Simulation summary

r²SCAN run on Heusler HfPd2Sn finished: length of lattice vector a = 6.560 Å, ρ = 12.00 g/cm3, mean nearest-neighbour (NN) spacing = 2.840 Å; vs experiment: a = 6.527 Å (cubic MnCu2Al-type full Heusler, 300 K, powder XRD)
HSE06+BSE run on Br6K2LaRb (R3, No. 146), (0001) plane strained biaxially by +1% (remark: doubtful) finished: lowest direct exciton binding energy = 2.017 eV, energy of the lowest optically active exciton = 3.758 eV, 589 nm refractive index with excitonic contributions included = 1.800
HSE run on Cu2Ga3La (P6/mmm, No. 191) (remark: without LO-TO splitting) finished: highest optical phonon frequency at Γ = 242 cm⁻¹
rVV10 run on MgPt3O8 (R-3m) (remark: without LO-TO splitting) finished: highest optical phonon frequency at Γ = 577 cm⁻¹
HSE run on LaInO3 (P63/mmc), -1% uniaxial strain along [11-20] finished: calculated smallest valence-to-conduction band gap at the same k-point = 3.983 eV, strain energy per atom = 0.693 meV/atom, uniaxial stress (+ tensile, − compressive) = -1.425 GPa
HSE run on AuNiTe (P4/nmm, No. 129) finished: bulk elastic modulus = 105 GPa
HSE run on CrAu4 (C2/m), +1.5% biaxial strain in the (001) plane finished: total magnetic moment per atom = 0.00 μB/atom
r²SCAN run on Hg4SSe3 (P-43m, No. 215) finished: volume per atom = 28.8 Å3/atom
LDA (VWN) run on IrMnPtV (Pmmm, No. 47) (remark: doubtful) finished: density of states N(E) averaged over approximately EF ± 0.2 eV = 0.635 states/eV per atom, average vF = 4.184 10⁵ m/s, spin polarisation in the vicinity of the Fermi level = -19.86 %, largest local magnetic moment (spin contribution) = 2.008 μ_B
LDA run on Sc2AlGaN4 (C2/m) finished: volume per atom = 9.8 Å3/atom
vdW-DF2 run on Ba2BiInO6 (Fm-3m, No. 225) finished: volume per atom = 16.7 Å3/atom
HISS run on stannite-type Cu2GeS4Zn, uniaxial [001] strain of +2.4% finished: calculated smallest valence-to-conduction band gap at the same k-point = 2.382 eV, strain energy per atom = 2.213 meV/atom, uniaxial stress (+ tensile, − compressive) = 1.615 GPa; vs experiment: unstrained Cu2GeS4Zn (stannite, I-42m): band gap = 2.25 eV (300 K, direct)
PET-OMAD-S (machine-learned potential) run on IrSr2 (Fm-3m, No. 225) finished: volume per atom = 30.1 Å3/atom
LDA run on GeSiTa (P3_212, No. 153) finished: calculated band gap = 0.00 eV; vs experiment: GeSiTa (phase not stated): band gap = 0 eV (metallic, no gap)
r2SCAN+SOC run on Hf2NZr (Cmmm, No. 65) finished: density of states N(E) averaged over approximately EF ± 0.2 eV = 0.418 states/eV per atom, average vF = 4.200 10⁵ m/s
HSE run on CaGeRh3Sn (P-6m2, No. 187) finished: E_form = -0.78 eV atom⁻¹
r²SCAN run on SrLaN4 (C2) finished: E_form = -0.83 eV atom⁻¹
GGA-PBEsol run on NbPdSi (I4mm, No. 107) finished: bulk resistivity at room temperature = 64.7 μΩ-cm
r²SCAN run on BeLi2Br4 (I-42m) finished: E_form = -1.60 eV atom⁻¹
r2SCAN0 run on BaCo2F6 (P-31m), +0.8% uniaxial strain along [11-20] finished: largest local magnetic moment (spin contribution) = 2.818 μ_B
GGA-PBEsol run on B2SSbZr4 (P-6m2, No. 187) (remark: doubtful) finished: bulk resistivity at room temperature = 30.9 μΩ-cm
GLLB-SC run on Mg2S3SeZn2 (Pm, No. 6), uniaxial [010] strain of -0.8% finished: calculated smallest valence-to-conduction band gap at the same k-point = 3.938 eV
PET-OMAD-S (machine-learned potential) run on LaAgMoWO8 (I-4) finished: ΘD (elastic) = 238.8 K
rSCAN run on CGePt2Ti2 (R3m, No. 160) finished: electron band mass = 0.43 m0